Calculated properties

When CoZn₃Te₄ (P-42m) is calculated with GGA-PBEsol, the density ρ is 5.908 g cm⁻³, the mean NN distance is 2.556 Å, the unit-cell edge length a is 6.008 Å, the c-axis length is 5.960 Å and the mean distance between the cobalt site and the 4 closest atoms is 2.517 Å. When SrCa₃TeS₃ (Amm2) is calculated with r²SCAN+D3(BJ)-ATM, the one-third of the trace of the high-frequency dielectric tensor is 4.931 and the zero-frequency electronic refractive index (directional average) is 2.221. When LaPtSn (P-6m2) (-2.4% biaxial strain in the (11-20) plane) is calculated with GGA-PBEsol (remark: without LO-TO splitting), the highest phonon wavenumber at q = 0 (without LO–TO splitting) is 180 cm⁻¹. We ran GGA-PBEsol on hexagonal magnesium boron nitride (+1.5% [1-100] uniaxial strain) and found that its calculated minimum direct band gap is 1.201 eV. We ran DFT-LDA on LaNi₂Ga₂ (I4/mmm) and found that its density of states within about 0.2 eV of the Fermi energy is 0.854 states/eV per atom. When Y2SnN2 (I4/mmm) is calculated with MACE-MPA-0 (machine-learned potential) (remark: doubtful: it relaxed to a cell whose proportions differ from the given one's by over 8%), the C44 is 3.69 GPa, the Poisson's ratio from the Hill-averaged bulk and shear moduli is 0.320, the longitudinal wave speed cL in a polycrystal is 4.065 km/s, the isotropic aggregate VS is 2.091 km/s and the elastic-constant Debye temperature TD is 263.9 K. When Ba₂Au₃Ge (Pmm2) is calculated with GGA-PBEsol, the volume is 27.0 Å³/atom. We ran DFT-LDA on magnesium sesquicarbide (C2/m) ((100) plane strained biaxially by -1.5%) and found that its lowest ω_opt(Γ) (< 0 if imaginary) is 246.4 cm⁻¹. We ran r²SCAN+D3(BJ)-ATM on HgBe₂S₂Se (R3m) and found that its harmonic mean of the directional hole effective masses is 0.382 m_0. When PbGe₆Si (P3m1) is calculated with PET-MAD-S 1.6 (machine-learned potential), the isotropic shear modulus μ (Hill approximation) is 32.11 GPa, the Hill-averaged Young's modulus is 81.15 GPa, the C11 is 100.7 GPa, the C12 is 37.20 GPa, the C13 is 29.55 GPa and the C33 is 121.5 GPa. We ran GGA-PBEsol on HfTi₂C₃ (P-3m1) and found that its density of states within about 0.4 eV of the Fermi energy is 0.141 states/eV per atom, its isotropic shear modulus μ (Hill approximation) is 76.97 GPa, its Hill-averaged Young's modulus is 204.6 GPa, its C11 is 258.7 GPa, its C12 is 210.9 GPa and its C13 is 85.44 GPa. We ran GGA-PBEsol on EuMn₂Sb₂ (P3m1) and found that its mean NN distance is 2.710 Å and its unit-cell edge length a is 4.382 Å. We ran PET-OMat-S (machine-learned potential) on Ti₂Pt₂GaSb (I-42d) and found that its isotropic shear modulus μ (Hill approximation) is 53.76 GPa, its Hill-averaged Young's modulus is 142.6 GPa, its C11 is 190.1 GPa, its C12 is 112.1 GPa, its C13 is 110.7 GPa and its C33 is 186.2 GPa. We ran rMS-RPBEl on TaAu (P4/nmm) (2 + 2 superlattice) and found that its volume is 17.3 Å³/atom. In the lab, PtSe2 (P-3m1) shows a volume of 20.18 Å³/atom (diffraction). We ran r²SCAN+rVV10 on sudovikovite (platinum diselenide) and found that its volume is 21.2 Å³/atom. When LiIBr₂ (R-3m) is calculated with DD-RSH-CAM, the calculated minimum direct band gap is 2.557 eV. We ran GGA-PBEsol on MgPtZnIn (F-43m) and found that its ΔHf is -0.35 eV atom⁻¹. When SbSe₂S₃F (P1) (in the unit cell of AsSe₂S₃F) is calculated with DFT-LDA, the calculated band gap Eg is 0.53 eV. We ran r²SCAN+rVV10 on WF3 (C2/m) (+0.8% biaxial strain in the (001) plane) and found that its distance from tungsten to the furthest atom in its first coordination sphere is 2.059 Å and its lattice strain Δd/d0 of the (001) planes is -0.438 %. When Al3PAsSb (P3m1) is calculated with r²SCAN (remark: without LO-TO splitting), the highest phonon wavenumber at q = 0 (without LO–TO splitting) is 433 cm⁻¹. We ran GGA-PBEsol on Zn2NiSi (P63/mmc) (remark: without LO-TO splitting) and found that its highest phonon wavenumber at q = 0 (without LO–TO splitting) is 365 cm⁻¹. We ran HSE on CsKHgO₂ (I4mm) and found that its calculated minimum direct band gap is 3.520 eV. We ran GGA-PBEsol on PtPd₅As (P4/mmm) and found that its volume is 15.3 Å³/atom. When Sr₂CrNbO₆ (C2/m) is calculated with TASK (remark: not the ground state), the maximum local spin moment is 2.793 Bohr magnetons.